Simulation summary

Formula & Symmetry & Case & Theory & Remark & Result & experiment \\
\hline
tetragonal SnZrSe$_{4}$ & No. 82 & - & HSE06 hybrid DFT & - & computed maximum gap around the Fermi energy 1.772 eV; computed gap between the highest occupied and lowest unoccupied levels 1.772 eV & - \\
MgTl2SnS4 & I-42m & - & DD-r2SCANH & - & computed maximum gap around the Fermi energy 1.946 eV; computed gap between the highest occupied and lowest unoccupied levels 1.946 eV & - \\
orthorhombic NiCo$_{2}$Rb$_{2}$S$_{4}$ & No. 69 & Pd incorporated on the Ni sublattice (Pd$_\text{Ni}$), substitution level 1/4 & r2SCAN meta-GGA & - & computed maximum gap around the Fermi energy 0.498 eV; computed gap between the highest occupied and lowest unoccupied levels 0.498 eV & - \\
monoclinic Pb$_{5}$Mg$_{3}$S$_{7}$Se & No. 8 & - & HSE03 & - & computed maximum gap around the Fermi energy 0.331 eV; computed gap between the highest occupied and lowest unoccupied levels 0.331 eV & - \\
monoclinic ordered KTa$_{0.5}$Nb$_{0.5}$O$_{3}$ & No. 8 & Hf incorporated on the Ta sublattice (Hf$_\text{Ta}$), substitution level 1/4 & r2SCAN meta-GGA & doubtful: the moment doesn't fit the electron count, so bands are partly filled on this k-mesh & computed maximum gap around the Fermi energy 2.670 eV; computed gap between the highest occupied and lowest unoccupied levels 0.000 eV & undoped KTa0.5Nb0.5O3 (alloy): band gap = 3.6 eV \\
Mg3Cd2Zn2O7 & Cm & - & DFT-LDA & - & computed maximum gap around the Fermi energy 0.866 eV; computed gap between the highest occupied and lowest unoccupied levels 0.866 eV & - \\
trigonal InNa$_{3}$Cl$_{6}$ & - & S incorporated on the Cl sublattice (S$_\text{Cl}$), substitution level 1/24 & r2SCAN+rVV10 & doubtful & computed maximum gap around the Fermi energy 2.301 eV & - \\
rhombohedral MoV$_{2}$HfO$_{6}$ & No. 146 & - & HSE06 hybrid DFT & doubtful & computed maximum gap around the Fermi energy 1.058 eV; computed gap between the highest occupied and lowest unoccupied levels 1.058 eV; largest single-site spin moment (m$_{max}$) 2.311 μ_B & - \\
Mg2SiO4 & Fd-3m & Cd substituting for Si, 25% Cd & DD-r2SCANH & doubtful: the cells may differ in a second way, such as a distortion that only some of them made, so their differences needn't come from the stated change & computed maximum gap around the Fermi energy 3.532 eV; computed gap between the highest occupied and lowest unoccupied levels 3.532 eV & undoped Mg2SiO4 (forsterite, Pnma): band gap = 8.4 eV (single crystal) \\
MgFeAlO4 & Imma & neutral Mg vacancy, 28-atom cell & HSE06 hybrid DFT & - & computed maximum gap around the Fermi energy 1.875 eV; computed gap between the highest occupied and lowest unoccupied levels 1.038 eV; total spin moment per cell 0.000 μ_B; largest single-site spin moment (m$_{max}$) 4.148 μ_B & - \\
CrFCl2 & Immm & - & DD-RSH-CAM & - & computed maximum gap around the Fermi energy 5.739 eV; computed gap between the highest occupied and lowest unoccupied levels 5.739 eV; largest single-site spin moment (m$_{max}$) 2.651 μ_B & - \\
monoclinic GaIn$_{4}$ScN$_{6}$ & No. 8 & neutral Sc-on-In antisite defect (Sc$_\text{In}$) (site 3 of 4), 36-site supercell & r2SCAN+D3(BJ) & - & computed maximum gap around the Fermi energy 1.181 eV; computed gap between the highest occupied and lowest unoccupied levels 1.181 eV & - \\
orthorhombic lanthanum gallium oxide & - & Sr incorporated on the La sublattice (Sr$_\text{La}$), substitution level 1/8 & RS-DDH & doubtful: the k-mesh, or the interpolation on it, may be too coarse & computed maximum gap around the Fermi energy 5.014 eV & undoped LaGaO3 (Pnma): band gap = 4.4 eV \\
monoclinic Al$_{3}$LaO$_{6}$ & No. 15 & Y incorporated on the La sublattice (Y$_\text{La}$), substitution level 1/4 & HSE06 hybrid DFT & - & computed maximum gap around the Fermi energy 5.768 eV; computed gap between the highest occupied and lowest unoccupied levels 5.768 eV & - \\
rhombohedral ordered AlAs$_{0.6}$Sb$_{0.4}$ & No. 160 & - & CAM-B3LYP+SOC & - & computed maximum gap around the Fermi energy 3.596 eV; computed gap between the highest occupied and lowest unoccupied levels 3.596 eV & - \\
gahnite (zinc aluminate) & - & - & DFT-LDA & - & computed maximum gap around the Fermi energy 4.056 eV; computed gap between the highest occupied and lowest unoccupied levels 4.056 eV & - \\